Computed values

When 1T-TiSe2 (P-3m1) is calculated with RPBE (remark: it relaxed far from the starting structure; the same as without the splitting, since it is a metal in RPBE), the highest phonon at Γ with LO-TO splitting is 285 cm⁻¹.

When rock-salt CsF (Fm-3m) is calculated with HSE06+D3, the elastic constant C33 is 54.2 GPa, the elastic constant C44 is 7.1 GPa and the elastic constant C66 is 7.1 GPa. In the lab, it shows a C44 of 7.03 GPa (NaCl structure).

When tetragonal Si2W (I4/mmm, tetragonal) is calculated with revTPSS, the lattice constant a is 3.194 Å and the lattice constant c is 7.813 Å. When it is measured, a = 3.21, c = 7.829 Å (tetragonal).

When V2AlC MAX phase (P63/mmc) is calculated with DFT-PBE, the bulk modulus is 172 GPa. In the lab, V2AlC (P63/mmc) shows a bulk modulus of 152 GPa (polycrystal, ultrasonic speeds of sound).

When Al2SiO4(OH)2 (Pnma) is calculated with AM05, the computed least direct gap is 5.36 eV.

We ran DFT-PBE on alunite (Al3H6KO14S2) and found that its bulk modulus is 50 GPa.

We ran RPBE on wurtzite CuH and found that its volume is 8.4 Å³ per atom. When it is measured, the volume is 8.36 Å³/atom (diffraction).

We ran revTPSS on α-MoSi2 and found that its volume is 13.2 Å³ per atom. Measurements on it find a volume of 13.42 Å³/atom (diffraction).

We ran rev-vdW-DF2 on CsHgSe3Y (Cmcm, orthorhombic) and found that its formation energy is -1.27 eV per atom.

When antifluorite Na2O is calculated with DFT (r2SCAN), the cohesive energy is 3.02 eV per atom. As measured, it has a cohesive energy of 210.8 kcal/mol (antifluorite).

We ran rev-vdW-DF2 on C15 Fe2Zr and found that its magnetic moment is 1.00 μB per atom. In experiments on Fe2Zr (Fd-3m), the net moment is 1.05 μB/atom (at 4.2 K).

When double perovskite Ca2InNbO6 is calculated with DFT (LDA), the formation energy is -2.98 eV per atom.

We ran vdW-DF-cx on Ba5Nb4O15 (P-3m1, trigonal) and found that its lattice constant a is 5.780 Å and its lattice constant c is 11.729 Å. As measured, it has a = 5.79, c = 11.75 Å (Ba5Ta4O15 type).

When B3CsO5 (P2_12_12_1, orthorhombic) is calculated with r2SCAN+rVV10, the volume is 13.1 Å³ per atom. Measurements on it find a volume of 13.35 Å³/atom (diffraction).

When CsCuZrS3 (Cmcm) is calculated with rev-vdW-DF2, the formation energy is -1.38 eV per atom.

We ran revPBE+D3 on Fe2P-type GePt2 and found that its lattice constant a is 6.742 Å and its lattice constant c is 3.433 Å. In experiments on it, a = 6.67, c = 3.52 Å (C22).

When skutterudite As3Co is calculated with DFT (r2SCAN), the computed band gap is 0.18 eV. Experiment gives As3Co (Im-3) a band gap of 0.18 eV (skutterudite, polycrystal, hot-pressed, thermal gap from resistivity).

We ran r2SCAN+rVV10 on Rb2ZrF6 (P-3m1) and found that its formation energy is -3.71 eV per atom.

When xenotime O4PTb is calculated with SCAN, Reuss's bound, as under hydrostatic pressure, the bulk modulus is 146 GPa.

We ran B3LYP on Cs5P5Se12 (P-4) and found that its formation energy is -0.70 eV per atom.

We ran optB88-vdW on A15 Cr3Ir and found that its volume is 12.7 Å³ per atom. Measurements on it find a volume of 12.71 Å³/atom (diffraction).

When MnPt (P4/mmm) is calculated with hybrid DFT (HSE06), the lattice constant a is 2.877 Å and the lattice constant c is 3.649 Å. In experiments on it, a = 2.827, c = 3.669 Å (diffraction).

We ran DFT (r2SCAN) on Eu2ZnGe2OS6 (P-421m) and found that its magnetic moment is 1.17 μB per atom.

When Co2B (I4/mcm) is calculated with HSEsol, the formation energy is -0.09 eV per atom.